According to LDA, Sn3Ge8Si (#156) has an atomic volume of 25.1 Å³ per atom.
According to MACE-MPA-0 (machine-learned potential), Hf4C3N (Cmmm) has an atomic volume of 12.3 Å³ per atom.
According to r2SCAN, ordered Sn1.5Ge1.5N4 (#166) has an atomic volume of 11.6 Å³ per atom.
At the r2SCAN-L level, AuPbSnI7 (#1) shows an atomic volume of 40.2 Å³ per atom.
When CaGeO3 (Pnma) is measured, the volume is 10.32 Å³/atom (diffraction). According to PET-MAD-S 1.6 (machine-learned potential), cubic CaGeO3 perovskite (#221) has an atomic volume of 10.4 Å³ per atom.
At the r2SCAN+rVV10 level, Pb3SnS8 (#148) shows an atomic volume of 26.8 Å³ per atom.
At the SevenNet-l3i5 (machine-learned potential) level, Zn3PdN (#221) shows an atomic volume of 13.6 Å³ per atom.
At the r2SCAN+D3(BJ) level, F (#166) (remark: doubtful: two programs disagree under rVV10) shows an atomic volume of 14.4 Å³ per atom.